Computed values

Formula; Space group; Case; Functional; Remark; Result; experimental value
F6 K1 Ru1; #148; -; PBEsol; doubtful; "refractive index n (λ = 193 nm) 2.103; extinction coefficient κ (λ = 193 nm) 0.392"; -
H2 Hg2 O3; #164; in the H₂Cd₂O₃ lattice; rev-vdW-DF2; -; "electronic density of states near the Fermi level (within about 0.2 eV) 0.267 states/eV per atom; elastic stiffness c11 103.3 GPa; elastic stiffness c12 79.43 GPa; elastic stiffness c13 64.20 GPa; elastic stiffness c33 115.6 GPa; elastic stiffness c44 -1.25 GPa"; -
Fe1 In1 O6 Zn3; #160; -; PET-OMat-S (machine-learned potential); -; "elastic stiffness c44 46.84 GPa; νH 0.340; vL (polycrystal) 6.058 km/s; polycrystalline transverse sound velocity 2.982 km/s; Debye temperature (elastic) 430.2 K"; -
FeCuGe; Cmcm; -; HSE06; -; "electronic density of states near the Fermi level (within about 0.4 eV) 0.260 states/eV per atom; maximum local spin moment 3.023 μB"; -
Ag1 Cu1 Pd1 Se4; #74; -; MACE-MPA-0 (machine-learned potential); doubtful: it relaxed to a cell whose proportions differ from the given one's by over 8%; bulk elastic modulus 66 GPa; -
Ba2 F6 Zn1; #139; (110)-plane biaxial strain: -1%; DD-RSH-CAM; -; calculated smallest direct gap 11.36 eV; -
CuTi4Al5; P4/mmm; +2.25% shear strain between [001] and [110]; r2SCAN; -; "electronic density of states near the Fermi level (within about 0.2 eV) 0.654 states/eV per atom; strain energy per atom 3.021 meV atom⁻¹; shear stress τ 2.787 GPa"; -
Ba1 O6 Pb1 Sn2; #25; (010)-plane biaxial strain: -1.5%; PBEsol; -; CBM effective mass 0.24 m0; -
ordered Mg₀.₅Cd₀.₅S; #26; -; HSE06; -; atomic volume 24 Å³/atom; -
C₄H₁₂Br₄FeP; #216; at a pressure of 2 GPa; r2SCAN+D3(BJ); -; "hole effective mass (harmonic mean over directions) 0.891 m0; maximum local spin moment 3.829 μB"; -
CoSn2; I4/mcm; -; r2SCAN; -; atomic volume 18 Å³/atom; volume = 18.42 Å³/atom (diffraction)
Ga1 Ni5 Ti4; #123; -; TPSS; -; electronic density of states near the Fermi level (within about 0.2 eV) 1.214 states/eV per atom; -
ordered Ti₀.₇₅Hf₀.₂₅C; #65; -3% (001) biaxial strain, out-of-plane dimension fixed; LDA; -; electronic density of states near the Fermi level (within about 0.2 eV) 0.149 states/eV per atom; -
ordered AlGeTe₀.₅Se₀.₅; #10; in the Al₂Si₂TeSe lattice; HSE06; -; calculated smallest direct gap 1.438 eV; -
YPd5Al4; P4/mmm; +1.5% uniaxial strain along [100]; HSE06; -; atomic volume 16 Å³/atom; -
Ba1 F6 Te1; #5; -; HSE12s; -; calculated energy gap 6.1 eV; -